DFT results

Formula & Space group & System & Functional & Cell volume per atom [A^3/atom] & experiment \\
\hline
wurtzite CdSe & P63mc & - & AM05 & 29.1 & volume 28.05 Å³/atom (diffraction) \\
V$_{2}$CO & P$\bar{6}$m2, #187 & - & PBEsol & 8.8 & - \\
columbite titania & - & uniaxial strain ∥ [001]: -0.8% & PBEsol & 10.1 & unstrained TiO2 (P42/mnm): volume 10.38 Å³/atom (diffraction) \\
Cr$_{2}$GaAs & P2$_{1}$, #4 & - & PBEsol & 13.1 & - \\
Li4Sc3Mn3O12 & F222 & - & PBE+U & 10.7 & - \\
TiWN2 & R-3m & - & PBEsol & 9.6 & - \\
BaFCl & F$\bar{4}$3m, #216 & at 8 GPa & PBE+D3 & 23.5 & BaFCl (P4/nmm) at ambient pressure: volume 23.56 Å³/atom (diffraction) \\
LaFe$_{2}$Ge$_{2}$ & I4/mmm, #139 & - & PBEsol & 16.7 & - \\